DFT results

compound & space group & system & theory & remark & result & experiment \\
\hline
BaCaNI & No. 160 & - & r2SCAN & - & rigidity modulus 22 GPa; Young modulus 57 GPa & - \\
Nb4Pb2C3 & No. 164 & - & r²SCAN+rVV10 & - & volumetric mass density 9.40 g cm⁻³; energy relative to competing phases 73 meV per atom; atomization energy per atom 6.74 eV per atom; D(EF) 0.33 per eV per atom & - \\
Sr3PbGa8S16 & Fddd & (110) surface & r2SCAN & - & γ_surf 0.47 J/m^2 & - \\
ThMgAsN & No. 166 & - & r2SCAN & - & volumetric mass density 7.06 g cm⁻³; energy relative to competing phases -64 meV per atom; atomization energy per atom 5.31 eV per atom & - \\
BaReF6 & No. 166 & - & r2SCAN & - & volume 14.9 A^3/atom & - \\
Sr2Pd2Al & No. 43 & - & r2SCAN & - & formation energy per atom -0.69 eV per atom & - \\
Th5Be4Ga2Si5 & P3m1 & - & r2SCAN & - & volume 19.9 A^3/atom & - \\
Sc2Hf14Ga5C10Br & No. 187 & - & r2SCAN & - & net magnetization 0.00 Bohr magnetons per atom & - \\
Zn3Sb4O6F6 & No. 217 & - & HSE06 & - & volume 14.6 A^3/atom & volume = 14.14 Å³/atom (293 K, diffraction) \\
Be27PoS26 & No. 160 & - & r2SCAN & - & volume 15.0 A^3/atom & - \\
Ba3Y2O5F2 & No. 139 & - & r2SCAN & - & net magnetization 0.00 Bohr magnetons per atom & - \\
Ga2Cr7Te16 & No. 166 & - & r²SCAN+rVV10 & - & site magnetic moment (max.) 3.25 Bohr magnetons; saturation magnetisation μ_0M_s 0.00 T; magnitude of the spin polarisation of the Fermi-level density of states 0.00 %; E(lowest non-FM order) − E(FM) -13.6 meV per magnetic atom & - \\
LiZn2AlO4 & No. 31 & - & r²SCAN+U, scaled to measurement & - & r²SCAN+U emission energy Eem of Mn²⁺ 2.40 eV & - \\
Ba3Sr(O2)4 & No. 65 & - & r²SCAN+rVV10 & - & net magnetization 0.00 Bohr magnetons per atom & - \\
CaFe2Si2 & No. 139 & - & r2SCAN & - & formation energy per atom -0.35 eV per atom & - \\
PdHfS2 & No. 11 & - & r2SCAN & - & calculated Eg^dir 1.18 eV & - \\
Heusler Ru2FeSn & - & - & r2SCAN & - & bulk modulus 219 GPa & - \\
PbFCl-type LaSF & - & - & r2SCAN & - & volumetric mass density 5.50 g cm⁻³; energy relative to competing phases -42 meV per atom; atomization energy per atom 6.05 eV per atom & density = 5.581 g/cm³ (tetragonal PbFCl type, X-ray density) \\
LaBO3 & No. 11 & - & r2SCAN & - & volume 13.3 A^3/atom & LaBO3 (Pnma): volume = 12.52 Å³/atom (diffraction) \\
SrNiO2 & C2/c & - & r2SCAN & - & volumetric mass density 5.05 g cm⁻³; energy relative to competing phases 0 meV per atom; atomization energy per atom 5.12 eV per atom & - \\
MgSi2O5 & Pbcn & - & an optimally tuned hybrid & - & calculated bandgap energy 9.09 eV & - \\
Li2Ni5O6 & No. 166 & - & r²SCAN+U+rVV10 & - & formation energy per atom -1.39 eV per atom & - \\
BaCuO2 & No. 63 & - & r²SCAN+U & - & volume 16.5 A^3/atom & - \\
CsCu5AuP2 & No. 123 & - & r2SCAN & - & volume 18.9 A^3/atom & - \\
zinc blende LaN & - & - & HSE06 & - & calculated Eg^dir 3.20 eV; calculated band gap with SOC 2.08 eV & - \\
Na2CuIn3Hf3S12 & No. 2 & - & r²SCAN+rVV10 & - & formation energy per atom -1.29 eV per atom & - \\
RbGaSi2S6 & No. 1 & zinc at the gallium position & the study of a defect (r²SCAN, against HSE06's band edges) & - & defect formation energy (DFE) with EF at the center of the band gap, under defect-favoring growth conditions -0.17 eV & - \\
Al3O4(OH) & No. 1 & - & r2SCAN & - & volumetric mass density 3.67 g cm⁻³; energy relative to competing phases 29 meV per atom; atomization energy per atom 5.95 eV per atom & - \\
GdSi62P & No. 160 & - & r2SCAN & the magnetic order is undecided & net magnetization 0.11 Bohr magnetons per atom & - \\
LaOs2B2 & Fddd & - & r2SCAN & - & rigidity modulus 67 GPa; Young modulus 180 GPa & - \\
Ni7H8 & Fm-3m & - & r2SCAN & - & formation energy per atom -0.01 eV per atom & - \\
CeThO4 & No. 141 & - & r2SCAN & - & bulk modulus 194 GPa & - \\